rutile SnO2 (101) (10.8 Å film) was studied in PBE+D3(BJ), where its calculated E_g^dir equals 0.494 eV. Experiment gives bulk SnO2 (rutile, P42/mnm) a band gap of 3.7 eV.
Within HSE06@PBE, monoclinic Pb6S5Se (010) (space group C2/m, no. 12) (12.6 Å film) is found to have a calculated E_g^dir of 1.446 eV.
wurtzite AlN (11-20) (7.8 Å film) was studied in vdW-DF-cx, where its calculated E_g^dir equals 2.747 eV. As measured, bulk AlN (2H, P63mc) has a band gap of 6.2 eV (direct).
A (100) film of Al2O3 (about 12 Å thick) was studied in HSE06@PBE, where its calculated E_g^dir equals 6.191 eV.
Within HSE06, orthorhombic P2Te3 (010) (space group Pnma, no. 62) (5.8 Å film) is found to have a calculated E_g^dir of 0.754 eV.
Within PBE, orthorhombic In2GaP2As (100) (space group Imm2, no. 44) (4.2 Å film) is found to have a calculated E_g^dir of 1.859 eV.
O3-NaCoO2 (space group R-3m, no. 166) was studied in PBEsol (remark: doubtful), where its calculated E_g^dir equals 0.918 eV.
Within PBEsol, monoclinic ordered Hf0.5Zr0.5O2 (space group Pc, no. 7) is found to have a calculated E_g^dir of 4.208 eV.
trigonal Ga3AsSb2 (11-20) (space group P3m1, no. 156) (8.5 Å film) was studied in PBEsol, where its calculated E_g^dir equals 0.902 eV.
A sheet of TiSn2S6 (space group C2/m) (2 layers) was studied in PBE+D3(BJ), where its calculated E_g^dir equals 0.913 eV.
Within rev-vdW-DF2, a freestanding sheet of monoclinic Sb3GaSe4Te2 (space group Cm, no. 8) (1 layer) (remark: doubtful: the gap is so narrow that the bands may be crossed or inverted) is found to have a calculated E_g^dir of 0.521 eV.
InSb-I (110) (13.8 Å film) was studied in r2SCAN, where its calculated E_g^dir equals 0.786 eV. When bulk InSb (zinc blende, F-43m) is measured, the band gap is 0.24 eV.
Within PBEsol, orthorhombic SnGeSi (100) (space group Ima2, no. 46) (6.2 Å film, hydrogen-capped) is found to have a calculated E_g^dir of 1.150 eV.
YScInN3 (space group Imm2) was studied in HSE06, where its calculated E_g^dir equals 2.738 eV.
Within HSE06@PBE, rhombohedral LaOF (0001) (space group R-3m, no. 166) (13.4 Å film) is found to have a calculated E_g^dir of 6.325 eV.
Within LDA, ferroelectric orthorhombic HfO2 (100) (7.8 Å film) (remark: doubtful: a label or description may not fit the structure that was computed) is found to have a calculated E_g^dir of 4.045 eV. Experimentally, bulk HfO2 (monoclinic, P21/c) has a smallest direct gap of 5.61 eV (powder, 300 K, diffuse reflectance).